DFT results

WC run on Ag2LuYSr2Se6 (No. 8) finished: hole conductivity effective mass (directional harmonic mean) = 0.335 m_e
PBEsol run on IrV3 (No. 225) finished: λe-ph = 0.390, mean free path of electrons at 300 K = 5.811 nm
optB88-vdW run on InScS2 (No. 166) finished: V/N = 22.7 Å^3/atom
LAK run on Pb3Sn2Se4Te (R3m) finished: electron band mass = 0.18 m_e
r2SCAN run on PdPtEu4 (No. 12) finished: K0 = 18 GPa
WC run on HfSi3C4 (No. 38) finished: calculated VBM–CBM gap = 0.92 eV
PBEsol run on CaBaF4 (No. 36) (remark: without LO-TO splitting) finished: ω_max(Γ) = 428 1/cm
PET-OMat-S (machine-learned potential) run on AuNiBa2As2 (No. 187) finished: modulus of rigidity (Hill average) = 25.28 GPa, polycrystalline Young's modulus (Hill) = 66.15 GPa, elastic modulus C11 = 102.5 GPa, elastic modulus C12 = 54.69 GPa, elastic modulus C13 = 32.29 GPa, elastic modulus C33 = 83.41 GPa
HSE06 run on VPt3 (Pm-3m) finished: V/N = 14.8 Å^3/atom [experimental value: volume = 14.49 Å³/atom (diffraction)]
HSE06 run on In4NiPd2 (No. 166) finished: V/N = 20.3 Å^3/atom
HSE06 run on Pb2SSe (No. 122) finished: calculated VBM–CBM gap = 1.16 eV [experimental value: PbS0.5Se0.5 (alloy, Fm-3m): band gap = 0.33 eV (300 K)]
HSE12s run on CuAg2Mg (No. 139) finished: K0 = 77 GPa